{"formula": "F6KP", "sg": "R-3", "case": "sheared by +3.6% between the [0001] and [11-20] axes", "xc": "v2-sregTM", "remark": "doubtful: the cell may not be fully relaxed", "calculated smallest direct gap [eV]": 7.678}
{"formula": "Ca2Al2Se5", "sg": "P-3m1", "xc": "HSE06+D3", "calculated smallest direct gap [eV]": 1.760, "shear modulus (Hill average) [GPa]": 16.90, "Young's modulus (Hill average) [GPa]": 42.80, "elastic constant C11 [GPa]": 80.24, "elastic constant C12 [GPa]": 29.63, "elastic constant C13 [GPa]": 12.10}
{"formula": "stannite Cu2HgGeS4", "sg": "I-42m", "case": "-2% biaxial strain in the (110) plane", "xc": "HSE06", "calculated smallest direct gap [eV]": 1.151, "energy relative to the unstrained cell [meV/atom]": 6.778, "mean in-plane stress, positive in tension [GPa]": -2.730, "experiment": "unstrained Cu2HgGeS4 (high-temperature orthorhombic, Pmn21): band gap = 1.6 eV"}
{"formula": "AgF6S16Sb", "sg": "C2/c", "case": "under 0.5 GPa", "xc": "r2SCAN+D3(BJ)", "calculated smallest direct gap [eV]": 2.825}
{"formula": "H-type La2O7Si2", "sg": "P-1", "case": "uniaxial [010] strain of +1.5%, laterally clamped", "xc": "HSE06", "calculated smallest direct gap [eV]": 6.792}
{"formula": "Br8Sn3", "sg": "P2_1/c", "xc": "HSE06", "calculated smallest direct gap [eV]": 1.863}
{"formula": "tetragonal O4PbW", "case": "uniaxial [001] strain of +1%", "xc": "HSE06", "calculated smallest direct gap [eV]": 4.659, "energy relative to the unstrained cell [meV/atom]": 0.220, "uniaxial stress, positive in tension [GPa]": 0.632, "experiment": "unstrained O4PbW (scheelite, I41/a): band gap = 3.9 eV"}
{"formula": "C3H12BN", "sg": "R3m", "case": "under 3 GPa", "xc": "rVV10", "calculated smallest direct gap [eV]": 6.625}
{"formula": "La2MgTe4", "sg": "R-3m", "xc": "GW (G₀W₀@r2SCAN)", "calculated smallest direct gap [eV]": 2.735}
{"formula": "CdHfO3", "sg": "R-3", "case": "at 6 GPa", "xc": "HSEsol", "calculated smallest direct gap [eV]": 4.867}
{"formula": "C6H6S6", "sg": "P21/c", "case": "at 6 GPa", "xc": "HISS", "calculated smallest direct gap [eV]": 3.735, "hole mass (harmonic mean over directions) [m_e]": 1.748}
{"formula": "CsKMgPb", "sg": "Amm2", "xc": "HSE06", "remark": "doubtful: the gap is so narrow that the bands may be crossed or inverted", "calculated smallest direct gap [eV]": 0.294}
{"formula": "Bi2CN2O2", "sg": "P-3m1", "xc": "r2SCAN0", "calculated smallest direct gap [eV]": 4.271}
{"formula": "Cl2Ti", "sg": "Fmm2", "xc": "HSE06+D3", "calculated smallest direct gap [eV]": 1.632}
{"formula": "GaO6Y3", "sg": "Cmc2_1", "case": "uniaxial [100] strain of +1.6%", "xc": "HSE06", "calculated smallest direct gap [eV]": 5.476, "energy relative to the unstrained cell [meV/atom]": 2.675, "uniaxial stress, positive in tension [GPa]": 3.678, "experiment": "unstrained GaO6Y3 (Cmc21): band gap = 5.49 eV (powder, UV-visible absorption)"}
{"formula": "Pb2MgS3", "sg": "I4/mmm", "case": "on the lattice of Pb2CdS3", "xc": "PBEsol", "calculated smallest direct gap [eV]": 1.079}